Calculated properties

According to r2SCAN, NaCaCrF6 (space group P-31c, No. 163) has a net magnetic moment μ of 0.3 μ_B/atom. According to r2SCAN, Fe6CoPt (space group P4/mmm, No. 123) has a net magnetic moment μ of 2.5 μ_B/atom. At the PBEsol level, Bi2RuFeO6 (space group R3, No. 146) ((0001) biaxial strain, ε = -0.5%) shows a net magnetic moment μ of 0.4 μ_B/atom. According to PBE, Fe2Ni (space group Cmcm) has a net magnetic moment μ of 1.9 μ_B/atom. At the PBEsol level, cesium manganese triiodide (CsMnI3) (space group P6_3/mmc, No. 194) ((0001) biaxial strain, ε = +3%) shows a net magnetic moment μ of 0.0 μ_B/atom. At the PBEsol level, HfTi2VO8 (space group P-4m2, No. 115) ((001) biaxial strain, ε = +1.2%) shows a net magnetic moment μ of 0.1 μ_B/atom. At the optB86b-vdW level, Fe3Co3Pb2C2 (space group Pmmm) (+1.5% biaxial strain in the (100) plane) shows a net magnetic moment μ of 0.6 μ_B/atom. According to PBE+U, Li3V2SbO6 (space group C2/m) has a net magnetic moment μ of 0.3 μ_B/atom. At the PBE level, hübnerite (manganese(II) tungstate) (ferromagnetic configuration) shows a net magnetic moment μ of 0.8 μ_B/atom. At the r2SCAN level, CoAgAl2 (space group P4/mmm, No. 123) shows a net magnetic moment μ of 0.2 μ_B/atom. According to r2SCAN, NaAgCoO2 (space group C2/m, No. 12) has a net magnetic moment μ of 0.0 μ_B/atom. According to PBE, BiFe2AlO6 (space group R3, No. 146) ((0001) biaxial strain, ε = -1.6%) has a net magnetic moment μ of 0.0 μ_B/atom. According to rev-vdW-DF2, vanadium(IV) sulfide (VS2) (space group P6_3mc, No. 186) (in the unit cell of SnS2) has a net magnetic moment μ of 0.3 μ_B/atom. At the rSCAN level, V2SSe2 (space group P-3m1, No. 164) (external pressure of 3 GPa) shows a net magnetic moment μ of 0.7 μ_B/atom. According to r2SCAN, Cu2CrNiO4 (space group P2/c) has a net magnetic moment μ of 0.5 μ_B/atom. According to revPBE, Co3Cu4Pt (space group P3m1, No. 156) has a net magnetic moment μ of 0.6 μ_B/atom. At the SCAN level, LuDyFe4 (space group F-43m, No. 216) (+2.4% equibiaxial strain in (001), other strain components zero) shows a net magnetic moment μ of 0.5 μ_B/atom. Experimentally, unstrained PdFe (alloy, Fm-3m) has a saturation moment per atom of 1.685 μB (magnetic induction). According to r2SCAN, PdFe (space group Pm-3m, No. 221) (in the unit cell of CoFe) has a net magnetic moment μ of 1.7 μ_B/atom. At the PBEsol level, Mn2SeTe (space group P2/m) (-3% uniaxial strain along [001]) shows a net magnetic moment μ of 0.0 μ_B/atom. At the r2SCAN+rVV10 level, an atomically thin sheet of chromium(III) bromide (CrBr3) (strained +1.5% along both in-plane axes) shows a net magnetic moment μ of 0.8 μ_B/atom. According to r2SCAN, pyrophanite (manganese(II) titanate) ((0001) biaxial strain, ε = -4.5%) has a net magnetic moment μ of 0.0 μ_B/atom. At the LDA level, PdNi (space group Pmmn, No. 59) (ferromagnetic configuration) shows a net magnetic moment μ of 0.5 μ_B/atom. At the PBE level, Fe2Co3Ag3 (space group P4mm, No. 99) (uniaxial strain ε = +1.5% along [001]) shows a net magnetic moment μ of 1.3 μ_B/atom. At the r2SCAN level, VFe3P4O16 (space group Pm, No. 6) shows a net magnetic moment μ of 0.1 μ_B/atom.